Computed values

According to PW91, Mo3NbN4 (P4/mmm) (same cell size and shape as Ti3NbN4) has a density of states N(E) averaged over approximately EF ± 0.2 eV of 0.641 states/eV per atom.
According to DFT (PBE), NiCu (I4_1/amd) (remark: doubtful) has a density of states N(E) averaged over approximately EF ± 0.2 eV of 1.075 states/eV per atom.
According to DFT-LDA, Pt2Al3 (P-3m1) (under uniaxial strain of +1% in the [0001] direction) has a density of states N(E) averaged over approximately EF ± 0.2 eV of 0.171 states/eV per atom.
According to DFT-LDA, TiVC2 (P4/mmm) has a density of states N(E) averaged over approximately EF ± 0.2 eV of 0.407 states/eV per atom and an avg. Fermi velocity vF of 4.427 10⁵ m/s.
According to DFT (PBE), perovskite-type LuRh3B (same cell size and shape as ScRh3B) has a density of states N(E) averaged over approximately EF ± 0.2 eV of 0.668 states/eV per atom.
According to PW91, VP2 (P6/mmm) has a density of states N(E) averaged over approximately EF ± 0.2 eV of 0.849 states/eV per atom and an avg. Fermi velocity vF of 4.940 10⁵ m/s.
Experimentally, unstrained Ti (P63/mmc) has a plasma energy of 2.52 eV (Drude fit by eye to infrared optical constants). At the DFT (r2SCAN) level, α-Ti (P6_3/mmc) (biaxially strained by +3% in the (0001) plane, cell otherwise fixed) shows a density of states N(E) averaged over approximately EF ± 0.2 eV of 0.957 states/eV per atom, an avg. Fermi velocity vF of 3.075 10⁵ m/s, a polarization-averaged intraband plasma energy of 3.838 eV, a Drude plasma frequency for light polarized in the basal plane of 3.853 eV, a c-axis unscreened plasma energy of 3.806 eV and a ρ0λ averaged over transport directions of 12.12 10⁻¹⁶ Ω m².
According to DFT (PBEsol), Nb2HfCN2 (I4/mmm) has a density of states N(E) averaged over approximately EF ± 0.2 eV of 0.398 states/eV per atom, a Voigt–Reuss–Hill shear modulus of 167.3 GPa, a polycrystalline Young's modulus (Hill) of 425.0 GPa, a C11 of 517.1 GPa, a C12 of 265.9 GPa and a C13 of 124.5 GPa.
At the DFT (PBEsol) level, ZrW3Al2C2 (P3m1) shows a density of states N(E) averaged over approximately EF ± 0.2 eV of 0.385 states/eV per atom, a Voigt–Reuss–Hill shear modulus of 121.1 GPa, a polycrystalline Young's modulus (Hill) of 301.9 GPa, a C11 of 336.1 GPa, a C12 of 98.18 GPa and a C13 of 147.9 GPa.
According to DFT (r2SCAN), body-centered cubic Li (at 3 gigapascals) has a density of states N(E) averaged over approximately EF ± 0.2 eV of 0.419 states/eV per atom and an avg. Fermi velocity vF of 9.191 10⁵ m/s.
At the DFT (r2SCAN) level, Nb2AlC MAX phase (P6_3/mmc) shows a density of states N(E) averaged over approximately EF ± 0.2 eV of 0.372 states/eV per atom.
According to DFT (PBEsol), antiperovskite La3InN (Pm-3m) has a density of states N(E) averaged over approximately EF ± 0.2 eV of 0.523 states/eV per atom, a polarization-averaged intraband plasma energy of 3.574 eV and a ρ0λ averaged over transport directions of 19.31 10⁻¹⁶ Ω m².
In the lab, unstrained Al (Fm-3m) shows a plasma energy of 14.9 eV, a plasma energy of 15.2 eV (from fit of measured dielectric function to free-electron model, optical) and a product of resistivity and mean free path of 7.6 10⁻¹⁶ Ω m² (single crystal, by Fuchs' model, residual resistivity against thickness). In the lab, unstrained Al (fcc, Fm-3m) shows a plasma energy of 14.75 eV (optical). At the AM05 level, fcc Al (biaxially strained by +1.6% in the (111) plane, cell otherwise fixed) shows a density of states N(E) averaged over approximately EF ± 0.2 eV of 0.396 states/eV per atom, an avg. Fermi velocity vF of 14.90 10⁵ m/s, a polarization-averaged intraband plasma energy of 12.47 eV, a Drude plasma frequency for light polarized in the basal plane of 12.53 eV, a c-axis unscreened plasma energy of 12.35 eV and a ρ0λ averaged over transport directions of 4.992 10⁻¹⁶ Ω m².
At the DFT (PBE) level, ZrTiN2 (R3m) shows a density of states N(E) averaged over approximately EF ± 0.2 eV of 0.425 states/eV per atom and an avg. Fermi velocity vF of 4.228 10⁵ m/s.
At the LDA (VWN) level, Ti2CN (P4/mmm) shows a density of states N(E) averaged over approximately EF ± 0.2 eV of 0.309 states/eV per atom and an avg. Fermi velocity vF of 6.054 10⁵ m/s.
According to DFT (r2SCAN), hexagonal NbB2 has a density of states N(E) averaged over approximately EF ± 0.2 eV of 0.327 states/eV per atom, an avg. Fermi velocity vF of 8.532 10⁵ m/s, a polarization-averaged intraband plasma energy of 8.636 eV, a Drude plasma frequency for light polarized in the basal plane of 8.510 eV, a c-axis unscreened plasma energy of 8.884 eV and a ρ0λ averaged over transport directions of 6.040 10⁻¹⁶ Ω m².
At the DFT (PBE) level, PbH2 (P4_2/mnm) shows a density of states N(E) averaged over approximately EF ± 0.2 eV of 0.139 states/eV per atom.
At the SCAN level, cubic TiC shows a density of states N(E) averaged over approximately EF ± 0.2 eV of 0.128 states/eV per atom.
According to DFT (PBE), MoWAl6 (P4/mmm) has a density of states N(E) averaged over approximately EF ± 0.2 eV of 0.748 states/eV per atom.
According to DFT (r2SCAN), Cu3Sb (Fm-3m) has a density of states N(E) averaged over approximately EF ± 0.2 eV of 0.282 states/eV per atom and an avg. Fermi velocity vF of 6.509 10⁵ m/s.
According to DFT (r2SCAN), BaBi3 (Pm-3m) (remark: doubtful) has a density of states N(E) averaged over approximately EF ± 0.2 eV of 0.562 states/eV per atom and an avg. Fermi velocity vF of 8.363 10⁵ m/s.
According to DFT (PBE), Au (Fm-3m) (at 4.5 GPa) has a density of states N(E) averaged over approximately EF ± 0.2 eV of 0.289 states/eV per atom and an avg. Fermi velocity vF of 13.22 10⁵ m/s.
According to DFT-LDA, D022 NbNi3 has a density of states N(E) averaged over approximately EF ± 0.2 eV of 0.399 states/eV per atom and an avg. Fermi velocity vF of 4.184 10⁵ m/s.
According to DFT (PBE), Nb (Im-3m) has a density of states N(E) averaged over approximately EF ± 0.2 eV of 1.473 states/eV per atom and an avg. Fermi velocity vF of 5.753 10⁵ m/s.